With LDA, we obtain for L12 TiPt3 in Pm-3m a ΔE_f of -0.90 eV atom⁻¹. Calculations on Ca2Bi2Se5 in P-3m1 (constrained to the Pb2Bi2Se5 lattice) with LDA (VWN) yield a computed direct band gap of 0.767 eV. Calculations on Ga2Al2AsSb3 in R3m with PBEsol yield a single-crystal elastic constant C33 of 112.2 GPa, a single-crystal elastic constant C44 of 28.13 GPa, a ν_H of 0.260, a hardness (Vickers, empirical estimate) of 4.861 GPa, a longitudinal wave velocity of the polycrystalline aggregate of 4.536 km/s and a S-wave velocity of the polycrystalline material of 2.582 km/s. Calculations on GeSSe in P3m1 with r2SCAN+rVV10 (remark: doubtful) yield a reciprocal of the direction-averaged inverse hole effective mass of 0.539 mₑ. With PBE, we obtain for Tl2Li2SnS4 in Ibam an electron band mass of 0.51 mₑ. Calculations on ordered PbTe0.5S0.5 in R-3m with PET-OMAD-S (machine-learned potential) yield a ΔE_f of -0.45 eV atom⁻¹. With PET-OMat-S (machine-learned potential), we obtain for a two-dimensional structure of WTaS2Te2 a ΔE_f of -0.54 eV atom⁻¹. Calculations on TaVS5 in I4mm (at 6 GPa) with PBE yield an electronic density of states near the Fermi level (within about 0.2 eV) of 0.509 states/eV per atom. Calculations on a sheet of MoSTe (+1% biaxial strain in its plane) with Stillinger-Weber (force field) yield a lowest zone-centre optic mode frequency (negative when imaginary) of 157.2 cm^-1. With PBEsol, we obtain for zinc-blende GaAs a V/N of 22.7 Å³/atom. When it is measured, the volume is 22.59 Å³/atom (diffraction). Calculations on Cu4Sc3GaO8 in P-3m1 with BLYP+U yield an electron band mass of 0.58 mₑ. Calculations on ordered Ge0.5Si0.5O2 in P21 with r2SCAN+D3(BJ) yield an electron band mass of 0.55 mₑ.